formula & space group & functional & computed bandgap [eV] & expt. \\
\hline
MoFe9Sb3 & Ama2 & r2SCAN & 0.00 & - \\
LiAu3Hf2O6 & C2/m & HSE06 & 2.76 & - \\
IrVO4 & P2_1/c & HSE06 & 0.88 & - \\
BaH2S4 & P2_1 & an optimally tuned hybrid with spin-orbit coupling & 3.14 & - \\
BC2N & Cm & r2SCAN+rVV10 & 0.61 & BC2N (phase not stated): band gap = 2.0 eV \\
Hf3MoTe3O2F16 & C2 & DD-r2SCANH with spin-orbit coupling & 3.78 & - \\
chalcopyrite InGaAs2 & - & HSE06 with spin-orbit coupling & 0.74 & Ga0.5In0.5As (alloy): band gap = 0.8 eV (polycrystal, 100 K, direct, n = 5e16 to 2.5e18 cm-3, photoconductivity) \\
Lu6Mg5Ge5O24 & I-42d & r2SCAN & 3.82 & - \\
Ta10Ge6Si & P-31m & r2SCAN & 0.00 & - \\
YMo19O59 & P1 & r2SCAN+U & 1.17 & - \\
MgNiO3 & R-3 & HSE06 & 3.11 & - \\
SrMo4Re2Se8 & P-1 & HSE06 & 1.73 & - \\
BaB2Se6 & Cmce & HSE06 & 2.63 & - \\
PbZn6Pd7F42 & R-3 & r2SCAN0 & 3.95 & - \\
La5RhTe4 & P63/mmc & r2SCAN+rVV10 & 0.00 & - \\
LaPaO4 & Pbcm & HSE06 & 4.70 & - \\
rock-salt ScP & Fm-3m & r2SCAN & 0.00 & band gap = 1.1 eV (p to d gap) \\
Pd3As & Pnma & HSE06 & 0.00 & - \\
Sr3SnO & P6_3/mmc & HSE06 & 1.17 & - \\
NaLiMgSiTe4 & I-4 & HSE06 & 2.42 & - \\
Tl4WO5 & I4 & HSE06 & 2.60 & - \\
La2UO6 & C2/m & HSE06 & 3.41 & - \\
CeZr6Sn16TcO48 & P-31m & r2SCAN & 0.97 & - \\
In5As3P2 & Cmc21 & HSE06 & 0.80 & In5As3P2 (alloy, F-43m): band gap = 0.79 eV (film, 77 K, photoluminescence) \\